DFT results

PBE+D3(BJ) predicts that an isolated sheet of trigonal HfZr3Se8 (space group P-3m1) (layer count 2) has a cleavage energy Ecl of 0.51 J m⁻².

DFT-LDA gives an isolated sheet of orthorhombic GeS (space group Pnma) (1L nanosheet) a calculated Eg^dir of 1.819 eV. Measurements on bulk GeS (Pnma) find a smallest direct gap of 1.7 eV (single crystal, 20 K, photoreflectance).

GGA-PBEsol gives In3NP2 (space group Pm) an enthalpy of formation of -0.04 eV/atom.

GGA-PBEsol predicts that triclinic HfZrTi2O8 (space group P1) has an enthalpy of formation of -3.36 eV/atom.

GGA-PBEsol predicts that monoclinic Ir2PdNiSi3Ge (space group Pm) has a density of states within about 0.4 eV of the Fermi energy of 0.268 states/eV per atom and a ΔH_mix relative to Ir2PdNiSi4 (Pm) and Ir2PdNiGe4 (Pm) of 16.05 meV/atom.

GFN1-xTB (tight binding) gives neutral W on the Nb site (W_Nb) in hexagonal NbWS2Se2 (space group P-6m2) (supercell size: 24 atoms) a density of states within about 0.4 eV of the Fermi energy of 0.421 states/eV per atom.

GGA-PBEsol gives substitutional C on the N site (C_N) (site 5 of 8) in monoclinic GeSi2N4 (space group Pm) (on 1 of 16 sublattice sites) a length of lattice vector a of 7.787 Å, a length of lattice vector b of 2.982 Å, a c of 7.761 Å, an average distance from the dopant site to its 3 nearest neighbors of 1.843 Å and a ΔV_atom/V_atom of 1.107 %.

GGA-PBE predicts that monoclinic CoNi4Si10 (space group C2/m) has a length of lattice vector a of 12.72 Å, a length of lattice vector b of 3.839 Å, a c of 9.366 Å, a crystallographic density Dx of 4.807 g/cm3, a mean nearest-neighbour distance of 2.330 Å and a conventional unit cell angle β of 119.7 degrees.

HSE03 predicts that monoclinic GeHf2SnSi2N8 (space group Pm) (remark: doubtful: it includes the strain energy of another functional's geometry) has a ΔH_mix relative to GeSn3Si2N8 (Pm) and GeHf3Si2N8 (Pm) of -5.701 meV/atom.

GGA-PBE gives HfNbAlC (space group P-3m1) a density of states within about 0.2 eV of the Fermi energy of 0.319 states/eV per atom.

GGA-PBE predicts that the (110) surface of MnPtSb (space group F-43m) (11.0 Å film) has a magnetization M of 1.35 Bohr magnetons per atom.

PET-OMat-S (machine-learned potential) gives a (11-20)-oriented surface of hexagonal YTeCl (space group P6_3mc) (4.2 Å thick film) an E_surf of 0.26 J m⁻².

DFT-LDA predicts that a (110) film of TiO2 (about 10 Å thick, with Se for the outermost O) has a magnetization M of 0.02 Bohr magnetons per atom.

DFT-LDA predicts that a sheet of VSnSe4 (space group C2/m) (1 layer) has a magnetization M of 0.01 Bohr magnetons per atom.

GGA-PBE gives a (11-20)-oriented surface of rhombohedral ScCdInO4 (space group R3m) (3.4 Å thick film) an EA of 3.56 eV.

GGA-PBEsol predicts that a neutral Mg vacancy defect (Vac_Mg) in cubic MgAl2 (space group Fd-3m) (supercell size: 48 atoms) has a mean outward relaxation of the nearest neighbours around the defect of -0.018 Å and a maximum host-atom displacement of 0.073 Å.

GGA-PBEsol gives substitutional Ti on the Lu site (Ti_Lu) in rock-salt LuS (space group Fm-3m) (on 1 of 16 sublattice sites) a density of states within about 0.4 eV of the Fermi energy of 0.424 states/eV per atom and a spin polarisation near the Fermi level of 2.77 %.

GGA-PBE predicts that a (111)-oriented surface of bcc Fe (space group Im-3m) (8.2 Å thick film) has a density of states within about 0.2 eV of the Fermi energy of 1.152 states/eV per atom, a spin polarisation near the Fermi level of 9.58 % and a largest local magnetic moment (spin contribution) of 2.776 Bohr magnetons.

r²SCAN predicts that orthorhombic Sc3GaInN5 (space group Fmm2) has a crystallographic density Dx of 5.670 g/cm3, a mean nearest-neighbour distance of 2.175 Å and an average nearest-neighbor distance around In (CN = 6) of 2.294 Å.

PBE+D3(BJ) predicts that an isolated sheet of monoclinic BiSbSeTe2 (space group P2/m) (layer count 2) has a cleavage energy Ecl of 0.44 J m⁻².

BLYP predicts that orthorhombic Si2C (space group C222_1) (remark: doubtful: it includes the strain energy of another functional's geometry) has an enthalpy of formation of 0.47 eV/atom.

GGA-PBEsol gives substitutional N on the C site (N_C) (site 2 of 2) in 4H-GeC (doped with 25% nitrogen and biaxially strained by -2% in the (0001) plane) a length of lattice vector a of 3.157 Å, a c of 10.68 Å, an average distance from the dopant site to its 4 nearest neighbors of 1.974 Å and a ΔV_atom/V_atom of 0.652 %.

WC gives tetragonal Mg8O7N (space group P4/mmm) (two widely spaced dopants) a calculated max. energy gap near EF of 3.869 eV and a calculated occupied-unoccupied gap of 0.000 eV.

r²SCAN+rVV10 predicts that substitutional Zn on the In site (Zn_In) in tetragonal AlIn (space group P4/mmm) (on 1 of 16 sublattice sites) has a density of states within about 0.4 eV of the Fermi energy of 0.407 states/eV per atom.

vdW-DF2 gives neutral W on the Nb site (W_Nb) in tetragonal NbW2 (space group I4/mmm) (supercell size: 27 atoms) a density of states within about 0.4 eV of the Fermi energy of 0.437 states/eV per atom.

GGA-PBE predicts that a (10-10)-oriented surface of cadmoselite (CdSe) (3.8 Å thick film) has an EA of 3.95 eV. When CdSe (wurtzite, P63mc) is measured, the electron affinity is 4.95 eV (300 K).

GGA-PBE predicts that KSbF6 (space group P42/mcm) has an enthalpy of formation of -2.57 eV/atom.

GGA-PBE gives an isolated sheet of InS an EA of 4.65 eV.

PET-OMAD-S (machine-learned potential) predicts that a (110)-oriented surface of tetragonal TaTiC2 (space group P4/mmm) (6.6 Å thick film) has an E_surf of 1.88 J m⁻².

GGA-PBE gives a (10-11)-oriented surface of hexagonal NaIn2 (space group P6/mmm) (8.3 Å thick film) a mean nearest-neighbour distance of 3.137 Å, a vertical distance between the film's topmost and bottommost nuclei of 5.930 Å and a shortest nearest-neighbor distance of 3.018 Å.

HSE03 gives a (110)-oriented surface of thortveitite-type Y2Si2O7 (10.7 Å thick film) an ionisation energy of 7.25 eV.

PBE+D3(BJ) predicts that a neutral Br self-interstitial (Br_i) in vacancy-ordered double perovskite Rb2TeBr6 (vs. pure elements, 36 atoms/cell) (remark: doubtful: it includes the strain energy of another functional's geometry) has a ΔEf of 1.77 eV.